Computed values

GGA-PBEsol run on Li8Sn (I4/mmm) finished: E_form = -0.18 eV atom⁻¹
r²SCAN run on RhNiAgTi3 (Amm2), on the lattice of RhNiAgAl3 finished: computed energy band gap = 0.00 eV
r²SCAN+rVV10 run on BiO2SbSr2Te3 (Cm) (remark: doubtful) finished: orientationally averaged effective hole mass (harmonic average) = 0.374 m_0
PBEsol+D3(BJ) run on AuSbSn (P3m1) (remark: doubtful: it includes the strain energy of another functional's geometry) finished: E_form = -0.09 eV atom⁻¹
vdW-DF3-opt1 run on Pt5W (P4/mmm), pressure: 5 GPa finished: DOS near EF (about ±0.2 eV) = 1.184 states/eV per atom
GGA-PBEsol run on TeZn (P6422), pressure: 6 GPa finished: orientationally averaged effective hole mass (harmonic average) = 0.186 m_0; vs observed: TeZn (zincblende, F-43m) at ambient pressure: hole mass 0.68 m_e (300 K)
r²SCAN run on AlAs4GaIn8P6 (C2) finished: mean distance between the arsenic site and the 4 closest atoms = 2.584 Å
HSE03 run on BaSi2 (P4332), at 1.5 GPa finished: computed minimum direct band gap = 0.239 eV; vs observed: BaSi2 (Pnma): smallest direct gap 1.39 eV (film, 500 nm, 295 K, direct absorption edge from photocurrent spectrum)
optPBE-vdW run on Al3Co2Fe3 (R3m), pressure: 3 GPa finished: DOS near EF (about ±0.2 eV) = 0.612 states/eV per atom, spin polarization P close to the Fermi level = 37.92 %, largest atomic spin magnetic moment = 2.354 Bohr magnetons
GGA-PBEsol run on Mg6SeTe5 (C2/m), under +1.2% shear between [001] and [010] finished: total energy per atom referenced to zero strain = 0.379 meV atom⁻¹, stress in shear = 0.408 GPa
HSE run on Hf3N6SbTa2 (P3m1) finished: DOS near EF (about ±0.4 eV) = 0.117 states/eV per atom
GGA-PBEsol run on Heusler Co2MnSi finished: DOS near EF (about ±0.2 eV) = 0.302 states/eV per atom, average Fermi velocity = 5.164 10⁵ m/s, spin polarization P close to the Fermi level = 97.52 %, largest atomic spin magnetic moment = 2.935 Bohr magnetons; vs observed: ordered moment 3.57 μB (Heusler, for Mn)